Computed values

| Crystal | Space group | System | Method | Result | measured |
|---|---|---|---|---|---|
| Ni3S4 | Fd-3m | - | vdW-DF-cx | spin contribution to the Ni magnetic moment 0.00 Bohr magnetons | - |
| O'3-sodium nickel oxide | No. 12 | - | r2SCAN | spin contribution to the Ni magnetic moment 0.84 Bohr magnetons | ordered moment 1 μB (monoclinic Jahn-Teller distorted layered structure, powder, for Ni, neutron diffraction) |
| Ni2MnGa | Fm-3m | - | RPBE | spin contribution to the Ni magnetic moment 0.39 Bohr magnetons; spin contribution to the Mn magnetic moment 3.43 Bohr magnetons | ordered moment 0.24 μB (L2_1, for Ni, extrapolated to 0 K, polarised neutron scattering), ordered moment 2.74 μB (L2_1, for Mn, extrapolated to 0 K, polarised neutron scattering) |
| rutile NiF2 | P42/mnm | - | revPBE | spin contribution to the Ni magnetic moment 1.63 Bohr magnetons | ordered moment 2 μB (rutile, for Ni) |
| CaCu5-type LaNi5 | P6/mmm | - | PBEsol | spin contribution to the Ni magnetic moment 0.33 Bohr magnetons | - |
| Heusler Ni2ZrAl | - | - | r²SCANh | spin contribution to the Ni magnetic moment 0.39 Bohr magnetons | - |
| ilmenite NiTiO3 | R-3 | - | vdW-DF3-opt2 | spin contribution to the Ni magnetic moment 1.47 Bohr magnetons | ordered moment 2.25 μB (powder, for Ni, neutron diffraction) |
| bunsenite (nickel oxide) | - | DFT+U geometry obtained with the r2SCAN functional | r²SCAN with its own U and V | spin contribution to the Ni magnetic moment 1.73 Bohr magnetons | ordered moment 1.77 μB (rocksalt (cubic), antiferromagnetic, for Ni) |
| nickel | - | - | optB88-vdW | spin contribution to the Ni magnetic moment 0.64 Bohr magnetons | ordered moment 0.62 μB (for Ni, neutron scattering) |
| Ni2Mo3O8 | No. 186 | - | LAK | spin contribution to the Ni magnetic moment 1.69 Bohr magnetons | ordered moment 1.1 μB (hexagonal, polar honeycomb M2Mo3O8 type, single crystal, for Ni, 2 K, single-crystal neutron diffraction) |
| nickel sulfate | No. 63 | - | PBE+U | spin contribution to the Ni magnetic moment 1.75 Bohr magnetons | ordered moment 2.1 μB (orthorhombic, for Ni, 4.2 K) |
| Heusler Ni2MnSn | No. 225 | - | RPBE | spin contribution to the Ni magnetic moment 0.24 Bohr magnetons; spin contribution to the Mn magnetic moment 3.65 Bohr magnetons | - |
| millerite (nickel(II) sulfide) | - | - | PBE0 | spin contribution to the Ni magnetic moment 1.20 Bohr magnetons | NiS (P63/mmc): ordered moment 1.45 μB (powder, for Ni, 4.2 K, neutron diffraction) |
| nickelphosphide (trinickel phosphide) | - | - | LDA | spin contribution to the Ni magnetic moment 0.00 Bohr magnetons | - |
| Yb2Ni12P7 | No. 174 | - | revPBE+D3 | spin contribution to the Ni magnetic moment 0.00 Bohr magnetons | - |
| perovskite KNiF3 | Pm-3m | - | HSEsol | spin contribution to the Ni magnetic moment 1.73 Bohr magnetons | ordered moment 2.2 μB (perovskite, for Ni) |